Calculated properties

r2SCAN+rVV10 predicts that HfPtSn (F-43m, #216) has an energy of formation of -1.09 eV/atom.
As measured, HgGa2S4 (I-4) has a band gap of 2.84 eV (single crystal, photoelectric measurements). TASK gives defect chalcopyrite mercury gallium sulfide (at the r²SCAN equilibrium geometry) a theoretical band gap of 2.70 eV.
Experiment gives PbO (P4/nmm) a volume of 19.68 Å³/atom (77 K, diffraction). r2SCANh predicts that lead monoxide (P4/nmm, #129) has a volume of 21.2 Å³/atom.
optB86b-vdW predicts that BaV2O6·H2O (P212121, #19) has an energy of formation of -2.35 eV/atom.
G0W0 and the Bethe-Salpeter equation, for the lowest exciton, which may be dark or indirect predicts that Cs3Nb2AsSe11 (Cc, #9) (geometry from r2SCAN plus rVV10 nonlocal correlation) (remark: estimated for the indirect exciton, with the direct one at 1.93 eV) has a theoretical optical gap of 1.83 eV.
Experiment gives RbSn2Br5 (I4/mcm) an optical gap of 3.2 eV (powder, optical spectroscopy). G0W0 from r2SCAN, plus r2SCAN's shift by spin-orbit coupling predicts that RbSn2Br5 (I4/mcm, #140) (geometry from r2SCAN plus rVV10 nonlocal correlation) has a theoretical least direct gap of 4.07 eV.
r2SCANh predicts that AgPd(IO3)3 (P-1, #2) has a lattice constant a of 7.390 Å, a lattice constant b of 8.050 Å, a lattice constant c of 8.515 Å, a cell angle α of 63.13 degrees, a cell angle β of 76.91 degrees and a cell angle γ of 82.76 degrees.
r2SCANh gives cubic perovskite potassium manganese trifluoride (Pm-3m, #221) an energy of formation of -3.09 eV/atom.
vdW-DF2 gives lead hafnium oxide (Pbam, #55) an isotropic shear modulus of 73.0 GPa, an isotropic Young's modulus of 181 GPa, an isotropic Poisson's ratio of 0.240, an elastic constant C11 of 189 GPa, an elastic constant C12 of 69.7 GPa and an elastic constant C13 of 53.0 GPa.
vdW-DF3-opt2 predicts that Si2ON2 (Cmc21) has an elastic constant C33 of 312 GPa, an elastic constant C44 of 134 GPa and an elastic constant C66 of 71.1 GPa.
Experimentally, NbC (Fm-3m) has a shear modulus of 188 GPa (B1, 300 K), a Young's modulus of 580 GPa, a Poisson's ratio of 0.21 (fcc), a C11 of 620 GPa (rock salt, single crystal) and a C12 of 200 GPa (rock salt, single crystal). revPBE+D3 gives cubic niobium(IV) carbide an isotropic shear modulus of 225 GPa, an isotropic Young's modulus of 548 GPa, an isotropic Poisson's ratio of 0.218, an elastic constant C11 of 749 GPa, an elastic constant C12 of 111 GPa and an elastic constant C13 of 111 GPa.
rVV10 predicts that LuNi (Pnma, #62) has a volume of 18.9 Å³/atom.
HSEsol gives rutile magnesium difluoride (remark: the highest polar mode's) a TO phonon at Γ of 461 cm⁻¹.
Measurements on TiSi2 (Fddd) find a formation enthalpy of -170 kJ/mol (give or take 0.029, by high-temperature calorimetry). r²SCAN gives C54 titanium disilicide an energy of formation of -0.52 eV/atom.
GGA-PBEsol predicts that spinel ZnFe2O4 (Fd-3m) (remark: the same as without the splitting, since it is a metal in PBEsol) has a highest phonon at Γ with LO-TO splitting of 693 cm⁻¹.
In the lab, BiTeI (P3m1) shows an optical gap of 0.46 eV (light polarised E parallel to c, possibly direct transition). RPBE gives bismuth telluride iodide (P3m1, #156) (remark: it relaxed far from the starting structure) a theoretical band gap of 1.47 eV.
In the lab, NaCl (Fm-3m) shows a volume of 22.19 Å³/atom (diffraction). HSE06 gives table salt a volume of 22.6 Å³/atom.
Measurements on SrSeO4 (P21/c) find a volume of 14.52 Å³/atom (diffraction). GGA-PBEsol gives SrSeO4 (P21/c) a volume of 14.5 Å³/atom.
revPBE+D3 predicts that schreibersite (triiron phosphide) has an isotropic shear modulus of 91.9 GPa, an isotropic Young's modulus of 241 GPa, an isotropic Poisson's ratio of 0.310, an elastic constant C11 of 294 GPa, an elastic constant C12 of 183 GPa and an elastic constant C13 of 148 GPa.
B3LYP predicts that PbFeO(BO3) (Pnma, #62) (remark: in its own antiferromagnetic order) has a net moment of 0.00 μB/atom.
HSEsol predicts that rutile stannic oxide (remark: the highest polar mode's) has a TO phonon at Γ of 617 cm⁻¹.
When NiSe2 (Pa-3) is measured, the formation enthalpy is -108.78 kJ/mol, or -0.37582 eV/atom. vdW-DF3-opt2 predicts that pyrite-type nickel diselenide (Pa-3, #205) has an energy of formation of -0.29 eV/atom.
r2SCAN+D3 predicts that RbCoF3 (Pm-3m) has a volume of 13.8 Å³/atom.
In experiments on Rh2S3 (Pbcn), the volume is 15.54 Å³/atom (diffraction). revTPSS gives bowieite (rhodium sesquisulfide) a volume of 15.6 Å³/atom.